DFT results

We ran GFN1-xTB (tight binding) on SnGeSi5C5 (Cm) and found that its volume per atom is 16.8 A^3/atom.
When ZnMg5O6 (C2/m) is calculated with rigid-ion Morse (force field), the volume per atom is 9.4 A^3/atom.
Experimentally, B (R-3m) has a volume of 7.32 Å³/atom (diffraction). When alpha-B (R-3m) is calculated with DFT-r2SCAN, the volume per atom is 7.2 A^3/atom.
We ran PBE+D3(BJ) on ZnSnSe2 (R3m) and found that its volume per atom is 26.8 A^3/atom.
We ran MACE-MPA-0 (machine-learned potential) on In6P3BiSb2 (Cm) and found that its volume per atom is 31.8 A^3/atom.
When ordered K0.75Na0.25H (Pm-3m) is calculated with PBEsol+D3, the volume per atom is 19.8 A^3/atom.
We ran r2SCAN+D3(BJ) on BiSbTe3 (C2/m) and found that its volume per atom is 33.9 A^3/atom.
We ran DFT-PBEsol on ScTaB2 (Pmn21) and found that its volume per atom is 11.8 A^3/atom.